First-principles data

* LaAuGa2 (space group R-3m), +3% biaxial strain in the (0001) plane, other dimensions held: PET-MAD-S 1.6 (machine-learned potential) energy relative to the unstrained cell 25.75 meV/atom, mean in-plane stress, positive in tension 5.945 GPa
* NaAl2S3I (space group Cm, no. 8): optB88-vdW (remark: doubtful) hole mass (harmonic mean over directions) 0.762 m_e
* FeNbF6 (space group Fm-3m), +0.5% biaxial strain in the (001) plane: r2SCAN volume 16.1 Å³ per atom [measured: unstrained FeNbF6 (R-3): volume = 14.85 Å³/atom (diffraction)]
* In2GaNAs2 (space group P3m1, no. 156): PBEsol (remark: without LO-TO splitting) highest zone-center phonon frequency 553 cm⁻¹
* Ga4AlPAs4 (space group R3m, no. 160), -1.5% isotropic strain within the (0001) plane: PBEsol volume 21.7 Å³ per atom
* RbK3N4F2 (space group Cm, no. 8): PET-MAD-S 1.6 (machine-learned potential) volume 19.1 Å³ per atom
* scandium aluminum silicide (ScAl2Si) (space group I-4m2, no. 119): r2SCAN volume 16.4 Å³ per atom
* NiAuBi3 (space group P21/m): r2SCAN volume 25.0 Å³ per atom
* barium palladium silver carbide (Ba2PdAgC) (space group P4/mmm, no. 123): MACE-MPA-0 (machine-learned potential) volume 28.6 Å³ per atom
* SnGeAs2 (space group I-42d, no. 122): PBEsol density of states within about 0.2 eV of the Fermi level 0.305 states/eV per atom
* Ba2CdH6 (space group Fm-3m): LDA formation energy -0.45 eV per atom
* PdPbF6 (space group R-3): r2SCAN+rVV10 formation energy -1.94 eV per atom